Simulation summary

zinc-blende NbN by optB88-vdW => calculated band gap 0.00 eV; vs lab value: NbN (Fm-3m): band gap = 0 eV (a metal, no gap)
ordered Zr1.5Ti0.5O3S (Pm, #6) by SevenNet-l3i5 (machine-learned potential) => wavenumber of the lowest-lying optical phonon at the Brillouin zone centre (negative if imaginary) -99.70 1/cm
ordered Hg0.25Mg0.75S0.5Te0.5 (P3m1, #156) by PET-OMat-S (machine-learned potential) => enthalpy of formation -0.80 eV atom⁻¹
ordered Cd0.25Zn0.75S0.75Te0.25 (P3m1, #156) by PBEsol (remark: doubtful: the gap is so narrow that the bands may be inverted) => average electron effective mass 0.12 m₀
ordered W0.375Mo0.625N (P-6m2, #187), -2.25% isotropic strain within the (0001) plane by PBEsol => mean atomic volume 9.6 Å³ per atom
ZrIr4Zn (F-43m, #216) by LDA => mean atomic volume 15.9 Å³ per atom
MgCd2S3 (Imm2, #44) by SCAN => hole eff. mass (directional harmonic avg.) 0.508 m₀
RuNiGe2 (Pmc2_1, #26) by PET-OMat-S (machine-learned potential) => compression modulus 158 GPa